DFT results

WCrGa8 (space group C2/m, No. 12) was studied in PBE, where its calculated band gap equals 0.00 eV.
ordered W0.5Mo0.5S2 (space group Cm, No. 8) (-1.2% biaxial strain in the (100) plane) was studied in GFN1-xTB (tight binding), where its volume equals 16.8 Å³/atom.
Within LDA, InVTe4 (space group P-6m2, No. 187) (no spin) (remark: doubtful) is found to have a density of states within about 0.4 eV of the Fermi level of 0.757 states/eV per atom.
Within PBEsol, ordered W0.4Mo0.6N (space group P-6m2, No. 187) (+1.6% biaxial strain in the (0001) plane, other dimensions held) (remark: doubtful) is found to have a density of states within about 0.2 eV of the Fermi level of 0.598 states/eV per atom and an energy relative to the unstrained cell of 12.74 meV/atom.
A two-dimensional (2D) nanosheet of ordered W0.5Mo0.5Se2 (+2.4% uniaxial strain along a shortest lattice vector) was studied in Stillinger-Weber (force field), where its lowest optical phonon at the zone centre (negative if imaginary) equals 122.0 cm⁻¹.
rhombohedral elemental bismuth (space group R-3m, No. 166) was studied in PBEsol, where its density equals 10.08 g/cm³, its mean distance to the nearest neighbour equals 3.080 Å, its lattice constant a equals 4.528 Å, its lattice constant c equals 11.63 Å and its shortest distance from Bi to another atom equals 3.080 Å. Experimentally, Bi (R-3m) has a density of 9.8 g/cm³ (rhombohedral, 298 K) and a = 4.547, c = 11.861 Å (X-ray diffraction).
elemental gallium-I (-4.5% biaxial strain in the (001) plane, other dimensions held) was studied in BLYP, where its density of states within about 0.2 eV of the Fermi level equals 0.240 states/eV per atom, its energy relative to the unstrained cell equals 27.77 meV/atom and its mean in-plane stress, positive in tension equals -4.709 GPa.
Na3AuO2 (space group R-3c, No. 167) was studied in PBE, where its electron effective mass equals 0.96 m_e.
Within GFN1-xTB (tight binding), AlB5As6 (space group Pm) (+3% biaxial strain in the (100) plane) is found to have an energy relative to the unstrained cell of 22.66 meV/atom and a mean in-plane stress, positive in tension of 7.992 GPa.
Within PBE, HfGe4SiN8 (space group R3m, No. 160) is found to have a hole mass (harmonic mean over directions) of 0.817 m_e.
Within PW91, full-Heusler MnCo2Ge (on the lattice of MnCo2Si) is found to have a magnetic moment of 1.25 μB/atom. Measurements on unstrained MnCo2Ge (Fm-3m) find a saturation moment per atom of 1.27 μB (magnetisation measurement).
Within PBEsol, rutile titanium(IV) oxide is found to have a volume of 10.4 Å³/atom. Experiment gives it a volume of 10.41 Å³/atom (diffraction).
Sr2TiGeO6 (space group Fm-3m, No. 225) was studied in LDA (remark: doubtful: it includes the strain energy of another functional's geometry), where its formation energy equals -3.20 eV/atom.
CuAu-ordered In0.5Ga0.5Sb was studied in PET-OMat-S (machine-learned potential), where its shear modulus (Hill average) equals 21.04 GPa, its Young's modulus (Hill average) equals 53.48 GPa, its elastic constant C11 equals 71.12 GPa, its elastic constant C12 equals 16.40 GPa, its elastic constant C13 equals 29.64 GPa and its elastic constant C33 equals 56.26 GPa.
Na2Sn2O3 (space group R-3m, No. 166) was studied in GW (G0W0 from PBE), where its calculated smallest direct gap equals 2.310 eV.
B2NP (space group P-3m1, No. 164) was studied in LDA, where its density of states within about 0.2 eV of the Fermi level equals 0.094 states/eV per atom.
Within r2SCAN, In6AlN5As2 (space group R3m, No. 160) is found to have a calculated band gap of 0.00 eV.
Within PBEsol, Al4Ga4P5As3 (space group Cm, No. 8) is found to have a calculated band gap of 1.24 eV.
Within PBEsol, paraelectric LiNbO3 (space group R-3c) (at 1.5 GPa) is found to have a volume of 10.5 Å³/atom. When LiNbO3 (R-3c) at ambient pressure is measured, the volume is 10.29 Å³/atom (diffraction).
Within HSE03, CuSbF4 (space group R-3m, No. 166) is found to have a calculated smallest direct gap of 2.496 eV.
Within PBE+rVV10L, Cd2WMoO8 (space group P2, No. 3) (-2.4% uniaxial strain along [001]) (remark: doubtful) is found to have a hole mass (harmonic mean over directions) of 1.105 m_e.
Pb4S3Se (space group Cmmm) (+3% biaxial strain in the (001) plane, other dimensions held) was studied in PET-OMat-S (machine-learned potential), where its lowest optical phonon at the zone centre (negative if imaginary) equals -71.62 cm⁻¹.
CaCdZnO3 (space group P3m1, No. 156) (-4.5% biaxial strain in the (0001) plane) was studied in SevenNet-l3i5 (machine-learned potential), where its volume equals 15.0 Å³/atom.
ordered Ga0.5Al0.5P (space group R3m, No. 160) (+1.5% biaxial strain in the (0001) plane) was studied in PW91, where its energy relative to the unstrained cell equals 5.239 meV/atom and its mean in-plane stress, positive in tension equals 2.642 GPa.